Computed values

At the DFT (PBE) level, AlInBPAs2 (C222_1, orthorhombic) shows a directionally averaged hole effective mass (harmonic mean) of 0.182 mₑ and an E_mix (ref. In2BPAs2 and Al2BPAs2, both I-4m2) of 4.636 meV/atom. At the DFT (PBEsol) level, Cu2ScGaO4 (P-3m1, trigonal) shows a K0 of 154 GPa. At the PBE+D3(BJ) level, a neutral P vacancy in AlBNP (P-6m2) (under +1.5% of biaxial strain in the (0001) plane (on the ordered crystal's own axes), 48-atom cell, from the pure elements) shows a defect formation enthalpy ΔHf of 6.19 eV. In experiments on bulk SiO2 (P42/mnm), the optical gap is 8.75 eV (single crystal, 290 K, optical absorption threshold). At the HSE06 hybrid DFT level, the (001) surface of stishovite (SiO2) (P42/mnm) (12.1 Å film) shows a theoretical electronic band gap of 4.43 eV. At the SevenNet-0 (machine-learned potential) level, the (010) facet of GaAlAsP (Cm, monoclinic) (11.8 Å film) shows a specific surface energy of 0.67 J/m^2. At the RPBE level, the (001) facet of fcc Co (13.8 Å film) shows a near-Fermi-level density of states (DOS, window half-width ≈ 0.2 eV) of 1.125 states/eV per atom, a spin polarisation near the Fermi level of -74.71 % and a maximum spin magnetic moment on a single atom of 1.845 μB. At the r2SCAN+rVV10 level, the (100) facet of TiMoSi2 (Pmn2_1, orthorhombic) (7.9 Å film) shows a workfunction of 4.40 eV. According to HSE06@PBE, Sb substituting for P in a sheet of P (12.5% Sb) (remark: doubtful) has an E_vac − E_VBM of 6.40 eV.